According to HSE06, strontium hafnium sulfide (SrHfS3) (I4/mcm) has a formation energy of -1.93 eV per atom. At the OFR2 level, AgSbTe2 (R-3m) shows a volume of 27.2 Å³ per atom. Experiment gives AgSbTe2 (P4/mmm) a volume of 27.91 Å³/atom (293 K, diffraction). At the r2SCAN level, CdZn4S2Se3 (R3m) (-2.4% biaxial strain in the (0001) plane) shows a hole mass (harmonic mean over directions) of 0.341 m_e, an energy relative to the unstrained cell of 11.05 meV/atom and a mean in-plane stress, positive in tension of -3.244 GPa. At the PBEsol level, intermetallic RuFeCoGa (F-43m) shows a volume of 12.2 Å³ per atom. At the r2SCAN level, CrWTiHf2N5 (Imm2) shows a net magnetic moment of 0.19 μB per atom. At the HSE06 level, Ir3RuO8 (Immm) shows a formation energy of -0.82 eV per atom. According to PET-MAD-S 1.6+D3(BJ) (machine-learned potential), sodium gallium chromium oxide (NaGaCr2O8) (C2/m) (+1.2% biaxial strain in the (100) plane) has an energy relative to the unstrained cell of 1.433 meV/atom and a mean in-plane stress, positive in tension of 1.472 GPa. At the HSE06 level, Rb2FeSe2O6 (R-3m) shows a largest spin moment on one atom of 3.695 μB. At the rVV10+SOC level, RuF2Br2 (Cmmm) (remark: not the ground state) shows a largest spin moment on one atom of 1.481 μB and a largest orbital moment on one atom, in size of 0.070 μB. According to HSE06, KLiCrO4 (I-4) (+1% biaxial strain in the (001) plane) has a lattice constant a of 5.613 Å, a lattice constant c of 7.911 Å, a density of 2.159 g/cm³, a mean distance to the nearest neighbour of 1.844 Å, a shortest distance from O to its first shell of neighbours of 1.630 Å and a longest distance from O to its first shell of neighbours of 1.630 Å. At the GFN1-xTB (tight binding) level, bismuth telluride (BiTe) (Fm-3m) (+1.5% biaxial strain in the (001) plane) shows a volume of 31.3 Å³ per atom. Experimentally, unstrained BiTe (Fm-3m) has a volume of 33.85 Å³/atom (diffraction). According to PBEsol, Pd3Al (Cmmm) (on the lattice of Ni3Al) has a mean distance to the nearest neighbour of 2.446 Å and a mean distance from the Pd site to its 12 nearest neighbours of 2.505 Å.